First-principles data

crystal; space group; case; theory; result; experimental value
CrMnNi₂As₂; P6̄2m; +1.5% biaxial strain parallel to (0001); PBEsol; "a 6.188 Å; c 7.024 Å; theoretical density 8.003 g/cm3; average nearest-neighbor distance 2.392 Å; shortest center-to-vertex distance in the Mn coordination polyhedron 2.508 Å; longest Mn bond length in the first coordination shell 2.800 Å"; -
AsCoO₃; P4mm; at 5 GPa; PBEsol; "a 3.559 Å; c 3.948 Å; theoretical density 6.037 g/cm3; average nearest-neighbor distance 1.876 Å; ⟨d_NN⟩ (As site, 8-fold coordination) 2.355 Å"; -
KLiNb₂O₆; R32; at 16 GPa; PBEsol; "a 5.281 Å; c 13.42 Å; theoretical density 5.039 g/cm3; average nearest-neighbor distance 1.998 Å; shortest center-to-vertex distance in the Nb coordination polyhedron 1.927 Å; longest Nb bond length in the first coordination shell 1.969 Å"; -
Al₂MnNi; P4/mmm; -; PBE; "a 2.801 Å; c 6.419 Å; theoretical density 5.525 g/cm3; average nearest-neighbor distance 2.526 Å; shortest center-to-vertex distance in the Mn coordination polyhedron 2.598 Å; longest Mn bond length in the first coordination shell 2.801 Å"; -
bismuth(III) telluride; -; 2D slab; PBEsol; "a 4.337 Å; average nearest-neighbor distance 3.076 Å; thickness t measured between outermost atomic centres 7.505 Å"; -
Ru₄Ge₃C; R3; uniaxial strain ε = +1.5% along [0001]; PBE; "a 7.047 Å; c 7.825 Å; theoretical density 9.388 g/cm3; average nearest-neighbor distance 2.198 Å; shortest center-to-vertex distance in the C coordination polyhedron 2.052 Å; longest C bond length in the first coordination shell 2.148 Å"; -
WTiO₄; Cmmm; uniaxial strain ε = +3% along [010]; PBE; "a 6.696 Å; unit-cell parameter b 7.133 Å; c 2.844 Å; theoretical density 7.229 g/cm3; average nearest-neighbor distance 1.999 Å; shortest center-to-vertex distance in the O coordination polyhedron 1.975 Å"; -
SiGe; Cm; -; PBE; "a 20.61 Å; unit-cell parameter b 3.973 Å; c 6.868 Å; theoretical density 3.785 g/cm3; average nearest-neighbor distance 2.409 Å; cell angle beta (conventional cell) 109.4 deg"; -
Si₅C₃Ge₂; Cm; uniaxial strain ε = +1.2% along [001]; PBEsol; "a 12.01 Å; unit-cell parameter b 3.153 Å; c 8.752 Å; theoretical density 3.845 g/cm3; average nearest-neighbor distance 2.006 Å; shortest center-to-vertex distance in the C coordination polyhedron 1.875 Å"; -
HfTaTi₂O₈; Pmmm; -; r2SCAN; "a 3.076 Å; unit-cell parameter b 6.628 Å; c 6.703 Å; theoretical density 7.086 g/cm3; average nearest-neighbor distance 1.999 Å; shortest center-to-vertex distance in the Ti coordination polyhedron 1.976 Å"; -
MgMn₆Sn₆; P6/mmm; +1% biaxial strain parallel to (0001); PBEsol; "a 5.416 Å; c 8.749 Å; theoretical density 7.965 g/cm3; average nearest-neighbor distance 2.712 Å; shortest center-to-vertex distance in the Mn coordination polyhedron 2.682 Å; longest Mn bond length in the first coordination shell 2.786 Å"; unstrained MgMn6Sn6 (P6/mmm): a = 5.517, c = 9.032 Å (powder, X-ray diffraction)
MnFe₂Pt; Pmm2; uniaxial strain ε = -1.5% along [010]; PBE; "a 3.167 Å; unit-cell parameter b 4.103 Å; c 8.250 Å; theoretical density 11.21 g/cm3; average nearest-neighbor distance 2.568 Å; shortest center-to-vertex distance in the Fe coordination polyhedron 2.524 Å"; -